With r2SCAN, we obtain for rhombohedral KNbO3 [R3m] (+1.5% uniaxial strain along [1-100]) a cell volume per atom of 13.1 Å³/atom. In the lab, unstrained KNbO3 (P4mm) shows a volume of 12.98 Å³/atom (diffraction).
With HSE06, we obtain for Li2CaLa3Co3Cu3 [C2, monoclinic] a cell volume per atom of 20.9 Å³/atom.
With HSE06, we obtain for VCoGe [P6_3/mmc, hexagonal] ((0001) in-plane biaxial strain of -2.4%) a cell volume per atom of 11.8 Å³/atom.
With r2SCAN, we obtain for Ca2BaTe3 [P-3m1] a cell volume per atom of 36.2 Å³/atom.
With PET-OMAD-S (machine-learned potential), we obtain for Ti3VC4 [Pm-3m, cubic] a cell volume per atom of 9.6 Å³/atom.
With r2SCAN+D3(BJ), we obtain for lithium tellurite [P321, trigonal] a cell volume per atom of 12.5 Å³/atom. When Li2TeO3 (C2/m) is measured, the volume is 27.53 Å³/atom (diffraction).
With PBEsol+D3, we obtain for KLi2Bi [Pmmn, orthorhombic] a cell volume per atom of 27.2 Å³/atom.
With vdW-DF2, we obtain for B2PN [I-42d, tetragonal] a cell volume per atom of 9.0 Å³/atom.
Calculations on tantalum monoarsenide [P-62m, hexagonal] with HSE06 yield a cell volume per atom of 19.7 Å³/atom.
With PBEsol, we obtain for In2Au4SbBi [Fmmm, orthorhombic] a cell volume per atom of 23.1 Å³/atom.
Calculations on Zr4RhGa [I422] with HSE12s yield a cell volume per atom of 19.8 Å³/atom.
With r2SCAN, we obtain for In2AlGaP2Sb2 [Cm, monoclinic] ((010) in-plane biaxial strain of -1.6%) a cell volume per atom of 26.6 Å³/atom.